formula & space group & system & measured & method & result \\
\hline
Ta₄WGe₃ & I4/mcm & - & - & r2SCAN & modulus of elasticity in shear 117 GPa; Young's modulus E 298 GPa \\
BiSc3Ti5O16 & C2/m & no spin & - & r2SCAN & ρ 4.36 g/cm³; energy of cohesion 6.58 eV atom⁻¹ \\
Ba₄Au₃Ge₂₀ & Pm3̄n & - & - & r²SCAN+rVV10 & equilibrium crystal shape (ECS) elongation 1; flatness of the equilibrium crystal shape 1; ⟨γ⟩_Wulff 0.88 J/m^2; E_form (5 nm NP) -0.218 eV atom⁻¹; sphericity of the equilibrium crystal shape 0.97; relative area of the {100} form in the equilibrium morphology 3 % \\
Sr3MgAu5 & Pmmn & - & - & r2SCAN & volume per atom 26 Å^3/atom \\
Cd(OH)Cl & P6₃mc & - & volume = 14.87 Å³/atom (diffraction) & HSE06+D3 & volume per atom 15 Å^3/atom \\
MgBe2(PO4)2 & C2/c & (11-2) surface & - & r2SCAN & γ_surf 0.7 J/m^2 \\
NiRhO₃ & R3c & - & - & r2SCAN & B_0 229 GPa \\
CuCrO₄ & P1̄ & (100) surface plane & - & r²SCAN+U+rVV10 & ionization potential 7.6 eV \\